DFT results

crystal	symmetry	system	measured	theory	remark	result
germanium diselenide (GeSe$_{2}$)	Fdd2, orthorhombic	-	GeSe2 (P21/c): band gap = 2.74 eV (at an unstated temperature)	r2SCAN0	-	calculated direct band gap 3.503 eV
Ga1 Ge1 K1 O4	I$\bar{4}$, tetragonal	-	-	HSE06	-	calculated direct band gap 5.480 eV
S	C2/c	-	-	GLLB-SC	-	calculated direct band gap 3.705 eV
Al4 As5 Bi1 In2	P3m1, trigonal	biaxial ε$_{∥}$ = -0.75%, (0001) plane	-	r²SCAN	-	calculated direct band gap 0.214 eV
GaAlO3	Pnma	on the lattice of ScAlO3	GaAlO3 (alloy, R-3c): band gap = 6.45 eV (film, XPS energy-loss onset)	HSE06	-	calculated direct band gap 3.892 eV; median energy of optical transitions 11.77 eV
barium aluminum zirconium oxide BaAl$_{2}$ZrO$_{6}$	P4/mmm, tetragonal	-	-	HSE06@PBE	-	calculated direct band gap 4.061 eV
Cu4 Pb1 S4 Se2 Si1	Cm, monoclinic	biaxial ε$_{∥}$ = -1.2%, (001) plane	-	HISS	doubtful	calculated direct band gap 0.300 eV
Ba2 O9 Sr1 Ti1 Zr2	P$\bar{3}$m1, trigonal	in the Ba$_{2}$SrZr$_{2}$PbO$_{9}$ lattice	-	HSE06	-	calculated direct band gap 4.114 eV; hole effective mass m$_{h}$* harmonically averaged over directions 1.258 m_e
chalcopyrite magnesium silicon arsenide	-	sheared by +1.5% between the [100] and [001] axes	unstrained MgSiAs2 (I-42d): band gap = 1.83 eV	QSGW	-	calculated direct band gap 1.968 eV; median energy of optical transitions 5.034 eV
lithium tetraselenophosphate (Li$_{3}$PSe$_{4}$)	Pmn2$_{1}$, orthorhombic	biaxial ε$_{∥}$ = -2.4%, (010) plane	-	HISS	-	calculated direct band gap 3.329 eV
Cl4 F1 Na5	I4/mmm, tetragonal	-	-	mBJ	-	calculated direct band gap 8.542 eV
zirconium tin platinum selenide Zr$_{2}$Sn$_{2}$PtSe$_{10}$	P3m1, trigonal	-	-	HSE06	-	calculated direct band gap 1.480 eV